Task: estimate the r2SCAN result for PaTc2Sb (Fm-3m).
Answer: average volume per atom 19 Å3/atom

Q: What does r2SCAN give for Zr₂CCl₂ (P3̄m1)?
A: The average volume per atom is 19 Å3/atom.

Task: estimate the r2SCAN result for HfBeC (P6̄m2).
Answer: average volume per atom 10 Å3/atom

Q: What does r2SCAN give for ZnScAlO4 (R3m)?
A: The average volume per atom is 11 Å3/atom.

Q: What does PBE give for MgAuAl (Pnma)?
A: The average volume per atom is 18 Å3/atom.

Task: estimate the r2SCAN result for LaRhGe (Pnma).
Answer: average volume per atom 20 Å3/atom

Q: What does r2SCAN give for RbTaO₃ (R3̄)?
A: The average volume per atom is 16 Å3/atom.
As measured, RbTaO3 (C2/m) has a volume of 16.53 Å³/atom (diffraction).

Q: What does r2SCAN+rVV10 give for TlPo₂ (I4/mmm)?
A: The average volume per atom is 40 Å3/atom.

Task: estimate the PBEsol result for L12 Pd₃Au (Pm3̄m).
Answer: average volume per atom 15 Å3/atom

Task: estimate the r2SCAN result for ThIrSb (P63mc).
Answer: average volume per atom 24 Å3/atom

Q: What does r2SCAN give for Sr2PdC3 (P3m1)?
A: The average volume per atom is 21 Å3/atom.

Q: What does PBEsol give for BaLuBiS₄ (Pnma)?
A: The average volume per atom is 25 Å3/atom.

Q: What does PBEsol give for Th₃Ti₂N₆ (I4/mmm)?
A: The average volume per atom is 14 Å3/atom.

Task: estimate the r2SCAN result for HfTi₂O₃N₂ (Cmcm).
Answer: average volume per atom 12 Å3/atom

Q: What does r2SCAN+rVV10 give for KHTeO3 (P1)?
A: The average volume per atom is 16 Å3/atom.

Task: estimate the r2SCAN result for Heusler Ru₂MnGe.
Answer: average volume per atom 13 Å3/atom

Q: What does r2SCAN give for Re2BeSi (Fm-3m)?
A: The average volume per atom is 12 Å3/atom.

Task: estimate the r2SCAN+rVV10 result for SbTeCl (Pnma).
Answer: average volume per atom 30 Å3/atom

Q: What does rev-vdW-DF2 give for K₂MgRuH₆ (P3̄m1)?
A: The average volume per atom is 15 Å3/atom.

Task: estimate the r2SCAN+rVV10 result for rock-salt SiTe.
Answer: average volume per atom 24 Å3/atom

Q: What does r2SCAN+rVV10 give for PbInSeBr (R3m)?
A: The average volume per atom is 32 Å3/atom.

Q: What does r2SCAN give for Li₂CaMg₂Cd₅ (P4/mmm)?
A: The average volume per atom is 21 Å3/atom.

Q: What does HSE06+D3 give for KBr₃ (R3̄m)?
A: The average volume per atom is 31 Å3/atom.

Q: What does r2SCAN give for SrPdZn (Pnma)?
A: The average volume per atom is 22 Å3/atom.

Task: estimate the r2SCAN+rVV10 result for WSF4 (I4mm).
Answer: average volume per atom 18 Å3/atom
Experiment gives WSF4 (Pca21) a volume of 18.40 Å³/atom (diffraction).

Task: estimate the r2SCAN+D4 result for Ge₂Te₃I₄ (R3̄m).
Answer: average volume per atom 36 Å3/atom

Q: What does r2SCAN give for Ca₃In₂N₄ (Pnnm)?
A: The average volume per atom is 15 Å3/atom.

Q: What does r2SCAN give for orthorhombic Ni₃Sb?
A: The average volume per atom is 13 Å3/atom.
Measurements on it find a volume of 13.02 Å³/atom (diffraction).

Task: estimate the r2SCAN result for Tb2GeTe (R-3m).
Answer: average volume per atom 28 Å3/atom

Q: What does r2SCAN+D4 give for ordered ZrTe₂.₅S₀.₅ (Pm)?
A: The average volume per atom is 29 Å3/atom.

Task: estimate the r2SCAN result for B2 PdBe.
Answer: average volume per atom 11 Å3/atom
Experiment gives PdBe (Pm-3m) a volume of 11.13 Å³/atom (diffraction).

Q: What does r2SCAN give for Co₂AlB₂ (Cmmm) (no spin)?
A: The average volume per atom is 9 Å3/atom.